crystal & symmetry & system & expt. & method & remark & result \\
\hline
AuZn & Pm-3m & on the lattice of CuZn & - & r²SCAN & - & density of electronic states g(E) within roughly 0.2 eV on either side of the Fermi level 0.194 states/eV per atom; mean magnitude of the group velocity on the Fermi surface 16.57 10⁵ m/s; Voigt–Reuss–Hill shear modulus 77.13 GPa; VRH-averaged elastic modulus E 217.2 GPa; second-order elastic constant C11 427.9 GPa; second-order elastic constant C12 374.8 GPa \\
HfTaSi2O8 & C2/m & -1.5% biaxial strain in the (100) plane & - & PBE+D3(BJ) & - & strain-induced change in total energy 6.315 meV atom⁻¹; average in-plane stress (tensile positive) -5.500 GPa \\
PbZnSe2 & R-3m & -1.2% biaxial strain in the (0001) plane & - & GGA-PBEsol & - & lowest ω_opt(Γ) (< 0 if imaginary) 29.56 cm^-1 \\
B3 aluminum phosphide & - & - & band gap 2.45 eV (300 K, indirect absorption edge) & GW (G0W0 from PBE) & - & calculated E_gap 2.33 eV \\
Cd3In & Immm & -1.6% uniaxial strain along [100] & - & GGA-PBEsol & - & volume per atom 22.4 Å³/atom \\
Pt2Pd3Ge2Sn3 & P3m1 & - & - & MS2 & doubtful: it includes the strain energy of another functional's geometry & heat of formation -0.21 eV/atom \\
FeCoAl2 & Fm-3m & - & - & MACE-MPA-0 (machine-learned potential) & - & Voigt–Reuss–Hill shear modulus 120.9 GPa; VRH-averaged elastic modulus E 296.1 GPa; second-order elastic constant C11 297.6 GPa; second-order elastic constant C12 119.9 GPa; second-order elastic constant C44 148.6 GPa; Poisson's ratio νH in the Hill approximation 0.225 \\
GaSiGe2 & P-1 & - & - & DFT-LDA & doubtful & density of electronic states g(E) within roughly 0.4 eV on either side of the Fermi level 0.339 states/eV per atom \\
NiPd & P-3m1 & -1.5% uniaxial strain along [11-20] & - & EAM (force field) & - & volume per atom 13.1 Å³/atom \\
Zn4S2TeSe & P-4m2 & - & - & PET-OMat-S (machine-learned potential) & - & Voigt–Reuss–Hill shear modulus 27.26 GPa; VRH-averaged elastic modulus E 70.48 GPa; second-order elastic constant C11 102.9 GPa; second-order elastic constant C12 23.29 GPa; second-order elastic constant C13 44.85 GPa; second-order elastic constant C33 78.39 GPa \\
Hf2TaS2Se4 & - & sheet, +1.5% biaxial strain in its plane & - & GGA-PBE & - & WF 5.04 eV \\
octalithium stannate & P63cm & - & - & r²SCAN & - & bulk elastic modulus 76 GPa \\